Calculated properties

We ran r2SCAN on orthorhombic Ba2CuS3 (Pnma) (remark: the magnetic order is undecided) and found that its largest local moment is 0.34 Bohr magnetons, its saturation magnetization is 0.00 T, its spin polarization ratio at the Fermi energy (absolute value) is 0.00 % and its E(lowest non-FM order) − E(FM) is -2 meV per magnetic atom.
When monoclinic Mn3Pd7 (C2/m) is calculated with revTPSS, the largest local moment is 3.92 Bohr magnetons, the saturation magnetization is 0.00 T, the spin polarization ratio at the Fermi energy (absolute value) is 0.00 % and the E(lowest non-FM order) − E(FM) is -87 meV per magnetic atom.
When blossite (copper divanadate) is calculated with r2SCAN, the largest local moment is 0.65 Bohr magnetons, the saturation magnetization is 0.00 T and the E(lowest non-FM order) − E(FM) is -10 meV per magnetic atom. Experiment gives Cu2V2O7 (Fdd2) an ordered moment of 0.93 μB (for Cu, neutron diffraction).
When Bi7CrSi8O28 (P1) is calculated with r2SCAN (remark: the magnetic order is undecided), the largest local moment is 2.40 Bohr magnetons, the saturation magnetization is 0.06 T and the E(lowest non-FM order) − E(FM) is 0.0 meV per magnetic atom.